Simulation summary

CHGNet 0.3.0+D3(BJ) (machine-learned potential) run on zincblende BN (remark: without LO-TO splitting) finished: highest optical phonon frequency at Γ = 783 cm-1; vs observed: highest zone-centre phonon 1056 cm⁻¹ (zinc blende (cubic), Raman scattering)
r2SCAN run on Ta2Si (I4/mcm), -1.2% (110) biaxial strain (remark: without LO-TO splitting) finished: highest optical phonon frequency at Γ = 458 cm-1
MACE-MPA-0 (machine-learned potential) run on PtAu2Cu9 (P-3m1) (remark: without LO-TO splitting) finished: highest optical phonon frequency at Γ = 210 cm-1
HSE06 run on Rb2MgO2 (Ibam) (remark: without LO-TO splitting) finished: highest optical phonon frequency at Γ = 539 cm-1
PBEsol run on CaBiO3 (R3), at 10 GPa (remark: without LO-TO splitting) finished: highest optical phonon frequency at Γ = 634 cm-1
HSE06 run on RbLi2YCl6 (R-3), [0001]–[1-100] shear strain: +3.6% (remark: without LO-TO splitting) finished: highest optical phonon frequency at Γ = 315 cm-1
PBEsol run on Mg2CdZn3Te6 (P3m1), +2.4% biaxial strain in the (0001) plane, other dimensions held (remark: without LO-TO splitting) finished: highest optical phonon frequency at Γ = 270 cm-1
r2SCAN run on hcp Cd (P63/mmc), uniaxial strain ∥ [11-20]: -2.25% (remark: without LO-TO splitting) finished: highest optical phonon frequency at Γ = 69 cm-1
PBEsol run on ZrAuCu (I4mm) (remark: without LO-TO splitting) finished: highest optical phonon frequency at Γ = 212 cm-1
PBEsol run on Co2Ir (P-6m2) (remark: not the ground state; without LO-TO splitting) finished: highest optical phonon frequency at Γ = 286 cm-1
HSE06 run on PbGe5 (Imm2) (remark: without LO-TO splitting) finished: highest optical phonon frequency at Γ = 285 cm-1
r2SCAN run on MoAu4 (R-3m) (remark: without LO-TO splitting) finished: highest optical phonon frequency at Γ = 195 cm-1
HSE06 run on 2-MnP4, +1% (010) biaxial strain (remark: without LO-TO splitting) finished: highest optical phonon frequency at Γ = 538 cm-1
r2SCAN run on ordered Cd0.75Zn0.25S0.25Te0.75 (R3m), -1.5% (11-20) biaxial strain (remark: without LO-TO splitting) finished: highest optical phonon frequency at Γ = 275 cm-1
GFN1-xTB (tight binding) run on ZrSe3 (P21/m), uniaxial strain ∥ [010]: -2% (remark: without LO-TO splitting) finished: highest optical phonon frequency at Γ = 251 cm-1; vs observed: unstrained ZrSe3 (monoclinic quasi-1D ZrSe3, P21/m): highest zone-centre phonon 300 cm⁻¹ (Raman scattering)
r2SCAN run on ZnHg5Se2Te4 (Cm), at 2 GPa (remark: without LO-TO splitting) finished: highest optical phonon frequency at Γ = 182 cm-1
PBEsol run on Zn5MgS6 (C2/m) (remark: without LO-TO splitting) finished: highest optical phonon frequency at Γ = 300 cm-1
MACE-MPA-0 (machine-learned potential) run on Cs2SrMnBr6 (Fm-3m) (remark: without LO-TO splitting) finished: highest optical phonon frequency at Γ = 167 cm-1
SOGGA run on SrNb2O6 (C2/m) (remark: without LO-TO splitting) finished: highest optical phonon frequency at Γ = 849 cm-1
PBEsol run on In3Ga2N4As (R3m), uniaxial strain ∥ [0001]: +2.25% (remark: without LO-TO splitting) finished: highest optical phonon frequency at Γ = 622 cm-1
BEEF-vdW run on Mn2FePb (P4/mmm) (remark: without LO-TO splitting) finished: highest optical phonon frequency at Γ = 236 cm-1
r2SCAN run on Zr2PtPdSi2 (Pmn21) (remark: without LO-TO splitting) finished: highest optical phonon frequency at Γ = 368 cm-1
PBEsol run on Rb2CdI3Cl (Immm), constrained to the Rb2MgI3Cl lattice (remark: without LO-TO splitting) finished: highest optical phonon frequency at Γ = 311 cm-1
r2SCAN run on Rb2K2Sr3CaBi4 (Fmm2), on the lattice of Rb2K2Sr3CaSb4 (remark: without LO-TO splitting) finished: highest optical phonon frequency at Γ = 182 cm-1
PBEsol run on Si2N2O (Cmc21), +4.5% (001) biaxial strain (remark: without LO-TO splitting) finished: highest optical phonon frequency at Γ = 956 cm-1
GAM run on PbTe (P63/mmc), -0.8% uniaxial strain along [11-20] (remark: without LO-TO splitting) finished: highest optical phonon frequency at Γ = 95 cm-1; vs observed: unstrained PbTe (rock salt, Fm-3m): highest zone-centre phonon 18 cm⁻¹ (5 K, optical spectroscopy)
SevenNet-0 (machine-learned potential) run on CdPb3Sn2S6 (Pm), at 1.5 GPa (remark: without LO-TO splitting) finished: highest optical phonon frequency at Γ = 235 cm-1
HSE06 run on MgAl2TiO6 (R3) (remark: without LO-TO splitting) finished: highest optical phonon frequency at Γ = 735 cm-1
r2SCAN run on CdZn2S2Te (P3m1) (remark: without LO-TO splitting) finished: highest optical phonon frequency at Γ = 319 cm-1
HSE06 run on WAlO4 (C2/m), +1% biaxial strain in the (010) plane (remark: without LO-TO splitting) finished: highest optical phonon frequency at Γ = 886 cm-1
HSE03 run on NiAs-type SnCu, -2.4% (10-10) biaxial strain (remark: without LO-TO splitting) finished: highest optical phonon frequency at Γ = 251 cm-1
r2SCAN run on ordered Hg0.4Zn0.6Se0.8Te0.2 (R3m) (remark: without LO-TO splitting) finished: highest optical phonon frequency at Γ = 229 cm-1